- As2MnTi (space group P-3m1, #164): r²SCAN incompressibility 90 GPa
- zinc-blende GaBi (space group F-43m), interstitial H: r²SCAN+rVV10 binding energy of a single interstitial H atom -1.00 eV, effective volume of one added hydrogen atom -4.3 Å^3
- Al2Na7Sb5 (space group P2_1/m, #11), neutral vacant Al site: r²SCAN+rVV10 vacancy-induced change in total magnetic moment 1 Bohr magnetons
- NiPdTe (space group Pnma), (111) surface, no spin: r²SCAN surface energy γ 0.79 J/m2
- perovskite BaS3Zr (space group Pnma, #62): r²SCANh calculated smallest valence-to-conduction band separation at the same k-point 1.88 eV, bandgap calculated with spin–orbit coupling (SOC) 1.83 eV, mass per unit volume 4.30 g cm⁻³, decomposition energy (negative if stable) -24 meV atom⁻¹ [observed: band gap 1.78 eV (powder, diffuse reflectance), band gap 1.7 eV (distorted perovskite, powder, photoluminescence and diffuse reflectance)]
- iridarsenite (As2Ir), (100) surface: RPBE E_ads of CO (RPBE) -1.18 eV
- RuSc5 (space group C2/m, #12): r²SCAN+rVV10 volume 22.0 Å³/atom
- ZrGa2 (space group Cmmm): r²SCAN mass per unit volume 7.21 g cm⁻³, decomposition energy (negative if stable) 26 meV atom⁻¹, atomization energy per atom 4.41 eV atom⁻¹, density of states at the Fermi energy 0.31 per eV per atom
- O15TeZn8 (space group R3, #146): r²SCANh bandgap calculated with spin–orbit coupling (SOC) 2.81 eV, mass per unit volume 5.73 g cm⁻³, decomposition energy (negative if stable) 587 meV atom⁻¹
- Ba2CuO3 (space group Immm, #71): r²SCAN+rVV10 mass per unit volume 6.37 g cm⁻³, decomposition energy (negative if stable) -36 meV atom⁻¹, atomization energy per atom 5.11 eV atom⁻¹
- Cd2Mg2Pd (space group I4/mmm, #139), (001) surface: r²SCAN work function Φ 3.86 eV
- BiScTe3 (space group R3m, #160): r²SCAN+rVV10 crystal elongation from the Wulff construction 1
- GdI6K3 (space group P2_1/c, #14): r²SCAN+rVV10 (remark: the magnetic order is undecided) magnetic moment 0.70 Bohr magnetons per atom
- AgCuGeHgTe4 (space group I-4, #82), Al in an interstitial position: the study of a defect (r²SCAN, against HSE06's band edges) defect formation energy (DFE) with EF at the center of the band gap, under defect-favoring growth conditions 1.98 eV, formation energy of the interstitial with the Fermi level at midgap, referenced to the pure element 0.61 eV
- B4MoY (space group Pbam, #55): HSE formation energy from the elements -0.69 eV atom⁻¹
- La2Pd5Au12 (space group R-3m): r²SCAN mass per unit volume 14.59 g cm⁻³, decomposition energy (negative if stable) 30 meV atom⁻¹, atomization energy per atom 4.06 eV atom⁻¹, density of states at the Fermi energy 0.34 per eV per atom
- Fe64MnSi63 (space group Pm-3m, #221): r²SCAN maximum atomic magnetic moment μ_max 3.33 Bohr magnetons, net magnetization 0.03 T
- Hf2Ge (space group Pnma): r²SCAN modulus of elasticity in shear 63 GPa, Young's modulus E 163 GPa
- monoclinic MgO4W: r²SCAN+U (remark: without LO-TO splitting) maximum zone-center phonon frequency (no LO-TO splitting) 920 cm-1 [observed: highest zone-centre phonon 916.8 cm⁻¹ (wolframite, single crystal, Raman scattering)]
- CaAl2O4 (space group P21/m): HSE magnetic moment 0.00 Bohr magnetons per atom
- SrTe2 (space group I4/mcm, #140): r²SCAN modulus of elasticity in shear 21 GPa, Young's modulus E 52 GPa
- ordered In0.5Al0.5N (space group Pna2_1, #33): r²SCAN calculated smallest valence-to-conduction band separation at the same k-point 2.04 eV [observed: In0.5Al0.5N (alloy, wurtzite, P63mc): optical gap 2.56 eV (film, sputtered on sapphire, degenerate n-type 10^20-10^21 cm-3, Burstein-Moss shifted)]
- Mg3Pd4Si (space group I4/mmm): r²SCAN+rVV10 incompressibility 123 GPa
- Ruddlesden-Popper Fe2O6Sr3 (space group I4/mmm, #139): r²SCAN+U mass per unit volume 5.14 g cm⁻³, decomposition energy (negative if stable) -19 meV atom⁻¹
- SrNiF6 (space group R-3m): r²SCAN+U calculated smallest valence-to-conduction band separation at the same k-point 2.27 eV
- Ta24VW7 (space group Fmmm, #69): r²SCAN volume 17.4 Å³/atom
- Ag2InNd2Sn (space group P3m1, #156): r²SCAN+rVV10 volume 25.1 Å³/atom
- AgGaS3Zn (space group I-42d, #122): r²SCAN+rVV10 formation energy from the elements -0.72 eV atom⁻¹
- I2Pb (space group P-3m1, #164): HSE06+D3 magnetic moment 0.00 Bohr magnetons per atom
- SmCu4P2 (space group P42/mnm): r²SCAN crystal elongation from the Wulff construction 1, degree of flatness of the equilibrium particle shape 1.05, mean surface energy of the equilibrium morphology 1.11 J/m2, energy of formation of a 5 nm nanocrystal -0.477 eV atom⁻¹, sphericity Ψ of the equilibrium particle shape 0.95, relative area of the {001} form in the equilibrium morphology 3.4 %
- Ag2CdGeS4 (space group Pc, #7): derived from a search for surface states (r²SCAN) fraction of the bulk semilocal band gap retained at the surface 92 %
- La3SnN (space group Pm-3m): r²SCAN formation energy E_f of the most favorable swap defect between two different elements 4.51 eV